KCuThS3 (Cmcm): theory against experiment

Band gap
- expt.: 2.95 eV (optical measurement)
- calculated, optB86b-vdW: 2.01 eV
- calculated, HSEsol: 2.95 eV
- calculated, DFT (PBEsol): 1.91 eV
- calculated, r2SCAN+D4+SOC: 2.24 eV
- calculated, DD-r2SCANH with spin-orbit coupling: 3.48 eV
- calculated, r2SCAN+rVV10: 2.21 eV
- calculated, HSE06 hybrid DFT: 2.99 eV
- calculated, r2SCAN meta-GGA: 2.26 eV